First-principles data

Compound & Symmetry & Case & Functional & Remark & Result & lab value \\
\hline
AuPbSb & F-43m & - & HSE06 hybrid DFT & - & calculated band gap E$_g$ 0.0 eV & - \\
face-centered cubic Ir & - & biaxially strained by -1.5% in the (110) plane & PET-OMAD-S (machine-learned potential) & - & strain energy 17.48 meV per atom; mean in-plane stress σ$_∥$ (positive = tensile) -13.47 GPa & - \\
Pd2Pt2Ni3 & Cmmm & on the lattice of Co2Pt2Ni3 & r2SCAN meta-GGA & - & density of states within about 0.2 eV of the Fermi energy 0.972 states/eV per atom; spin polarisation near the Fermi level -43.34 %; largest on-site spin moment 0.871 μ_B & - \\
Cd$_3$Zn$_2$S$_2$Te$_3$ & Imm2 & - & PBEsol+SOC & - & enthalpy of formation -0.5 eV per atom & - \\
BaYCu$_2$Pb$_2$ & P-3m1 & - & MS-B86bl & - & mean atomic volume 27 Å^3/atom & - \\
Ba$_3$MoSe$_6$ & C2/m & - & GGA-PBEsol & doubtful & refractive index at a wavelength of 589 nm 2.053 & - \\
TaWZr2C4 & R-3m & - & N12 & - & mean atomic volume 11 Å^3/atom & - \\
monoclinic SrAl$_2$O$_4$ & - & biaxially strained by -1% in the (100) plane & GGA-PBEsol & - & strain energy 1.195 meV per atom; mean in-plane stress σ$_∥$ (positive = tensile) -1.223 GPa & - \\
C$_6$H$_4$BrNO & P2$_1$ & under 3 GPa pressure & optPBE-vdW & - & mean atomic volume 10 Å^3/atom & C6H4BrNO (P21) at ambient pressure: volume = 11.84 Å³/atom (100 K, diffraction) \\
CdAl$_2$O$_4$ & P-42m & - & TM & - & mean atomic volume 13 Å^3/atom & - \\
MnFe$_2$PtCo$_2$ & P4mm & - & GGA-PBEsol & doubtful & density of states within about 0.4 eV of the Fermi energy 0.843 states/eV per atom; largest on-site spin moment 3.191 μ_B & - \\
CoPd$_5$Si$_3$ & I-4m2 & - & GGA-PBEsol & - & enthalpy of formation -0.6 eV per atom & - \\